Cu2CoO3 (Pmmn): theory against experiment

Volume: calculated: DFT-r2SCAN 10.06 Å³/atom; r2SCAN+U+rVV10 9.95 Å³/atom; r2SCAN+U 10.14 Å³/atom; PBE+U 10.72 Å³/atom | expt.: 9.98 Å³/atom (diffraction)